First-principles data

We ran PBEsol on cubic VH [Fm-3m] (same cell size and shape as NiH) and found that its computed electronic band gap is 0.00 eV.
We ran WC on wurtzite InP [P63mc] and found that its computed electronic band gap is 0.62 eV. Experiment gives InP (P63mc) a band gap of 1.42 eV (nanostructure, 300 K, photoluminescence).
When monoclinic ordered Mg<sub>0.25</sub>Hg<sub>0.75</sub>O [Pm] (external pressure of 2 GPa) is calculated with r2SCAN, the computed electronic band gap is 0.00 eV.
When anatase-type ZrO<sub>2</sub> [I4<sub>1</sub>/amd] (uniaxial strain ε = +0.5% along [001]) is calculated with HSE06@PBE, the computed electronic band gap is 5.92 eV. Experimentally, ZrO2 (phase not stated) has a band gap of 5.8 eV (gate oxide).
When rhombohedral Li<sub>16</sub>Nb<sub>2</sub>N<sub>8</sub>O [R-3] (+0.8% biaxial strain parallel to (0001)) is calculated with PBE, the computed electronic band gap is 3.43 eV.
When rhombohedral LuLiH<sub>2</sub>F<sub>2</sub> [R3m] (external pressure of 8 GPa) is calculated with PBEsol, the computed electronic band gap is 3.45 eV.
We ran vdW-DF2 on monoclinic Ta<sub>3</sub>W<sub>3</sub>C<sub>5</sub> [Cm] and found that its computed electronic band gap is 0.00 eV.
When orthorhombic FeSe [Cmme] ((001) in-plane biaxial strain of +1.5%, no out-of-plane cell relaxation) is calculated with rev-vdW-DF2, the computed electronic band gap is 0.00 eV.